{"compound": "Al2LaScO6", "space_group": "P-3m1", "method": "DFT (PBEsol)", "bulk modulus [GPa]": 177}
{"compound": "BiNdTe", "space_group": "P4/nmm", "method": "PET-OMat-S (machine-learned potential)", "shear modulus (Hill average) [GPa]": 27.65, "Young's modulus (Hill average) [GPa]": 69.83, "elastic constant C11 [GPa]": 87.13, "elastic constant C12 [GPa]": 51.26, "elastic constant C13 [GPa]": 22.17, "elastic constant C33 [GPa]": 81.33}
{"compound": "fcc xenon", "space_group": "Fm-3m", "method": "HSE06+D3", "calculated band gap [eV]": 7.38, "experiment": "band gap 9.28 eV (experimental value quoted from Haensel et al.)"}
{"compound": "CrLuO4", "space_group": "C2/c", "method": "DFT (r2SCAN)", "mean distance from the Cr site to its 4 nearest neighbours [Å]": 1.723}
{"compound": "LuCa2SbO6", "space_group": "C2/m", "method": "DFT (PBEsol)", "electron effective mass [m_e]": 0.41}
{"compound": "C2H2Cl4", "space_group": "P21/c", "system": "at 2 GPa", "method": "r2SCAN+D3(BJ)", "remark": "without LO-TO splitting", "highest zone-center phonon [cm-1]": 3121}
{"compound": "CoUGe", "space_group": "P63/mmc", "method": "MACE-MPA-0 (machine-learned potential)", "volume [Å³/atom]": 16.7}
{"compound": "CsCl-type cobalt monosilicide", "system": "(001)-plane biaxial strain: -4.5%, cell clamped out of plane", "method": "DFT (r2SCAN)", "magnetic moment [μB/atom]": 0.33}
{"compound": "SnGe", "space_group": "P63/mmc", "method": "DFT (PBEsol)", "remark": "doubtful: it relaxed to a cell whose proportions differ from the given one's by over 8%", "volume [Å³/atom]": 23.4}
{"compound": "TlSbF8", "space_group": "Amm2", "method": "hybrid DFT (HSE06)", "calculated smallest direct gap [eV]": 3.471, "median energy of the optical transitions [eV]": 12.83}
{"compound": "Ir2ScHf", "space_group": "P42/mmc", "method": "r2SCAN+rVV10", "formation energy [eV/atom]": -1.04}
{"compound": "MgGaCuPt", "space_group": "F-43m", "method": "mBEEF", "calculated band gap [eV]": 0.00}